Simulation summary

When trigonal ZrV2SSe5 (space group P3m1) ((0001)-plane biaxial strain: -2.4%) is calculated with PBE+D3(BJ), the average volume per atom is 20 A^3/atom.

When tetragonal HfGeZrTiO8 (space group I-4) is calculated with DFT-PBEsol, the average volume per atom is 10 A^3/atom.

When orthorhombic Ge3Si3N8 (space group Imm2) is calculated with DFT (LDA), the average volume per atom is 9 A^3/atom.

When trigonal Mo3NbS4Se4 (space group P3m1) is calculated with GFN1-xTB (tight binding), the average volume per atom is 18 A^3/atom.

We ran DFT-PBE on cubic LiO2 (space group Fd-3m) and found that its average volume per atom is 16 A^3/atom. Experiment gives LiO2 (Fm-3m) a volume of 8.59 Å³/atom (diffraction).

We ran CHGNet 0.3.0 (machine-learned potential) on orthorhombic Ce2SnS5 (space group Pbam) ((100)-plane biaxial strain: +0.5%) (remark: doubtful: it relaxed to a cell whose proportions differ from the given one's by over 8%) and found that its average volume per atom is 22 A^3/atom.

We ran PBEsol+D3 on zincblende SiC and found that its average volume per atom is 10 A^3/atom. In the lab, it shows a volume of 10.35 Å³/atom (diffraction).

We ran optB88-vdW on Cu3Au-type NbIr3 (pressurized to 7.5 GPa) and found that its average volume per atom is 15 A^3/atom. Measurements on NbIr3 (Pm-3m) at ambient pressure find a volume of 14.72 Å³/atom (diffraction).

We ran DFT-PBE on hexagonal Mn2SeTe (space group P-6m2) ((0001)-plane biaxial strain: +1.6%) and found that its average volume per atom is 22 A^3/atom.

We ran DFT-PBEsol on trigonal Ge3Si5 (space group P3m1) and found that its average volume per atom is 21 A^3/atom.

We ran PET-OMat-S (machine-learned potential) on orthorhombic Ir5CoAl6 (space group Cmmm) ([100] axis strained uniaxially by +1%) and found that its average volume per atom is 13 A^3/atom.

When monoclinic TaRuS4 (space group P2_1/c) is calculated with DFT-PBEsol, the average volume per atom is 16 A^3/atom.